orthorhombic Mg3(BO3)2 in Pnnm / revPBE / volume 9.8 Å³/atom; vs experimental value: volume 9.29 Å³/atom (diffraction)
LaAgSb2 in P4/nmm / r2SCAN+rVV10 / volume 26.4 Å³/atom
Cu2ZnSnSe4 in I-42m / MS2 / volume 23.0 Å³/atom; vs experimental value: volume 22.93 Å³/atom (diffraction)
rock-salt GdN / rev-vdW-DF2 / volume 15.3 Å³/atom; vs experimental value: volume 15.62 Å³/atom (diffraction)
orthorhombic RuGa2 in Fddd / vdW-DF3-opt2 / volume 14.2 Å³/atom
monteponite (CdO) / PBE0 / volume 13.0 Å³/atom; vs experimental value: volume 12.94 Å³/atom (diffraction)
orthorhombic NdGaO3 in Pnma / DFT (PBEsol) / volume 11.5 Å³/atom; vs experimental value: volume 11.44 Å³/atom (diffraction)
tetragonal SrO2 in I4/mmm / r2SCANh / volume 13.8 Å³/atom; vs experimental value: volume 13.76 Å³/atom (diffraction)